First-principles data

Formula  Symmetry  Case  experimental value  Method  Remark  Result
MoW2O9  Cmmm  sheared by +1.12% between the [001] and [100] axes  -  GGA-PBEsol  -  calculated E_gap 0.21 eV
ordered Sb2Se1.5Te1.5  C2  -  -  GGA-PBEsol  -  volume per atom 29.2 Å^3/atom
SnZrCo2H6  Amm2  ferromagnetic (100) planes stacked antiferromagnetically  -  DFT-LDA  doubtful  highest spin magnetic moment among all atomic sites 0.000 μB
NiPdPtFe3  Amm2  under uniaxial strain of -1.6% in the [100] direction  -  SevenNet-0 (machine-learned potential)  -  energy relative to the unstrained structure 1.701 meV atom⁻¹; tension-positive uniaxial stress -2.690 GPa
PtBe12  I4/mmm  -  -  r2SCAN meta-GGA  -  volume per atom 8.4 Å^3/atom
Hg2MgS2Se  I-4m2  -  -  GGA-PBEsol  -  volume per atom 25.5 Å^3/atom
ordered InTe0.125S0.125Se0.75  Cm  -  -  r2SCAN+D3(BJ)  -  volume per atom 30.0 Å^3/atom
Ag2CdTl  Pmm2  -3% uniaxial strain along [100]  -  r2SCAN meta-GGA  -  calculated E_gap 0.00 eV
ordered InSe0.75S0.25  P3m1  -  -  PBE+D3(BJ)  -  electron band mass 0.09 m_0
AuSbTe2  R3m  (11-20) plane strained biaxially by -3%  -  GGA-PBE  -  average DOS within approximately ±0.2 eV of the Fermi level 0.576 states/eV per atom; half-trace of the in-plane stress tensor (compression negative) -2.572 GPa
YFeBC  P4mm  -  -  MACE-MPA-0 (machine-learned potential)  without LO-TO splitting  highest optical phonon frequency at Γ 1067 cm^-1
Ge2PBr  -  nanosheet, both in-plane lattice constants changed by -2%  -  GGA-PBEsol  -  electron affinity 4.24 eV
CoO  R3m  -3% biaxial strain in the (0001) plane  -  GGA-PBEsol  doubtful: the cells may differ in a second way, such as a distortion that only some of them made, so their differences needn't come from the stated change  magnetization M 0.02 μB/atom
hexagonal GaInO3  P63/mmc  at a pressure of 6 GPa  -  GGA-PBE  -  electron band mass 0.20 m_0
ordered Sn0.25Ge0.25Si0.5O2  P2/m  -  -  rigid-ion Morse (force field)  -  volume per atom 9.5 Å^3/atom
PdNi6  Immm  -0.8% biaxial strain in the (010) plane  -  GGA-PBEsol  -  magnetization M 0.59 μB/atom
face-centered cubic gold  -  -  volume = 16.96 Å³/atom (diffraction)  EAM (force field)  -  volume per atom 17.0 Å^3/atom
Hg4ZnS5  R3m  -0.8% biaxial strain in the (10-10) plane  -  MACE-MPA-0 (machine-learned potential)  -  energy relative to the unstrained structure 0.763 meV atom⁻¹; half-trace of the in-plane stress tensor (compression negative) -0.594 GPa
SnSSe  -  nanosheet, uniaxial strain of +1.5% in the sheet plane, transverse to the shortest primitive vector  -  HSE06@PBE  doubtful  electron affinity 5.31 eV
olivine NiLiAsO4  -  -  -  r2SCAN meta-GGA  -  highest spin magnetic moment among all atomic sites 1.700 μB
neodymium oxychloride  P4/nmm  under uniaxial strain of +1.5% in the [100] direction  -  GGA-PBEsol  -  magnetization M 1.00 μB/atom
InScYN3  P3m1  -  -  GGA-PBEsol  without LO-TO splitting  highest optical phonon frequency at Γ 587 cm^-1
ordered Sc0.5Al0.5N  R-3m  (0001) plane strained biaxially by -1%  -  DFT-LDA  -  a 2.972 angstrom; c lattice constant 29.46 angstrom; volumetric mass density 4.420 g/cm^3; average distance from each atom to its closest neighbor 2.093 angstrom; shortest N–neighbor distance in the first coordination shell 2.047 angstrom; maximum first-shell bond length around nitrogen 2.165 angstrom
MgZn2O3  Cm  +1.5% biaxial strain in the (001) plane  MgZn2O3 (alloy, P63mc): band gap = 3.99 eV (film, optical transmission)  HSE06@PBE  -  calculated direct gap E_g,dir 3.413 eV
Ni4SiPd3  Pm  ferromagnetic (010) planes stacked antiferromagnetically  -  GGA-PBEsol  doubtful  highest spin magnetic moment among all atomic sites 0.000 μB; electron spin polarization in an energy window around E_F -30.59 %
Sn2SSe  Amm2  -2% biaxial strain in the (001) plane  -  rev-vdW-DF2  -  volume per atom 24.7 Å^3/atom
L10 FeNi  -  -  Fe0.5Ni0.5 (alloy, Fm-3m): ordered moment = 2.54 μB (single crystal, for Fe, 300 K, disordered, neutron scattering)  RPBE  -  average DOS within approximately ±0.2 eV of the Fermi level 0.656 states/eV per atom; Fermi velocity averaged over the Fermi surface 4.700 10⁵ m/s; electron spin polarization in an energy window around E_F -53.06 %; highest spin magnetic moment among all atomic sites 2.763 μB
SbNbSe2Te2  P-6m2  -  -  LAK  -  average DOS within approximately ±0.2 eV of the Fermi level 0.654 states/eV per atom
LiTaO3  R-3c  -  a = 5.22, c = 13.763 Å (trigonal); LiTaO3 (3m, R3c): density = 7.45 g/cm³ (single crystal)  GGA-PBEsol  -  a 5.184 angstrom; c lattice constant 13.67 angstrom; volumetric mass density 7.389 g/cm^3; average distance from each atom to its closest neighbor 1.968 angstrom; shortest Li–neighbor distance in the first coordination shell 1.965 angstrom; maximum first-shell bond length around lithium 1.965 angstrom
ordered AlSe0.75S0.25  P3m1  (0001) plane strained biaxially by -1.5%  -  PBE+D3(BJ)  -  minimum optical phonon frequency ω_min at the Γ point (imaginary modes negative) 21.28 cm^-1; ε_∞ (isotropic average) 6.730
ordered In0.5Ga0.5Se0.5Te0.5  P-6m2  (0001) plane strained biaxially by +0.5%  -  PBE+D3(BJ)  -  a 4.065 angstrom; c lattice constant 16.64 angstrom; volumetric mass density 5.454 g/cm^3; average distance from each atom to its closest neighbor 2.649 angstrom; shortest Se–neighbor distance in the first coordination shell 2.567 angstrom; maximum first-shell bond length around selenium 2.567 angstrom
ordered W0.75Mo0.25Se1.25Te0.75  P3m1  -  -  rev-vdW-DF2  -  volume per atom 22.4 Å^3/atom